PBEsol gives ordered Mg0.25Zn0.75O (Amm2, orthorhombic) (-1.2% equibiaxial strain in (010)) a calculated smallest direct gap of 1.204 eV. In the lab, Mg0.25Zn0.75O (alloy, P63mc) shows a band gap of 3.83 eV (film, optical absorption).

r2SCAN gives NiAs-type NbS a volume of 15.6 Å³ per atom. Experimentally, it has a volume of 15.42 Å³/atom (diffraction).

HSEsol gives SnSi2O6 (C2, monoclinic) (-2.4% equibiaxial strain in (010)) a calculated smallest direct gap of 5.273 eV.

r2SCAN predicts that SnAl2SrO6 (I-42m, tetragonal) has a lattice constant a of 5.282 Å, a lattice constant c of 7.402 Å, a density of 5.730 g/cm³, a mean distance to the nearest neighbour of 1.981 Å, a shortest distance from O to its first shell of neighbours of 1.850 Å and a longest distance from O to its first shell of neighbours of 2.099 Å.

RPBE predicts that BaCo2CO (Fmmm) has a calculated band gap of 0.00 eV.

r2SCAN predicts that a 2D form of Ga6TeSe2S3 (uniaxial ε = -1.6% along the shortest lattice translation) (remark: doubtful) has an ionization potential of 6.15 eV.

LDA gives ordered Ta0.5Nb0.5C (P-6m2, hexagonal) (+0.8% equibiaxial strain in (0001)) a strain normal to the (0001) plane of -0.245 %.

PBE+U gives Co3Ca4F14 (P-62m, hexagonal) a volume of 12.4 Å³ per atom.